PET-OMat-S (machine-learned potential) run on Ni5Co2 [Immm, #71] finished: mean atomic volume = 10.8 A^3/atom
PET-MAD-S 1.6 (machine-learned potential) run on cubic PbCsBr3 finished: mean atomic volume = 41.9 A^3/atom [experiment: volume 40.45 Å³/atom (diffraction)]
DFT-PBE run on InCu2ScO4 [P312, #149] finished: effective mass of electrons = 0.61 m_e
DFT-PBEsol run on GaIn2Sb2As [Imm2, #44] finished: formation enthalpy = -0.11 eV atom⁻¹
DFT (r2SCAN) run on TaVN2 [P-6m2], P-6m2 order with 100% unlike pairs finished: mean atomic volume = 11.4 A^3/atom
PET-OMAD-S (machine-learned potential) run on GeSc2SeTe3 [Imm2, #44], [001] axis strained uniaxially by +1.5% finished: mean atomic volume = 27.2 A^3/atom
DFT-PBEsol run on SrGeCO [P3m1, #156], same cell size and shape as SrSnCO finished: mean nearest-neighbour distance = 2.098 Å, mean Ge-site bond distance (CN = 4) = 2.136 Å
DFT-PBEsol run on GeSiO2S2 [C2, #5], +1.5% shear deformation between [010] and [100] (remark: doubtful) finished: harmonic mean of the directional hole effective masses = 2.172 m_e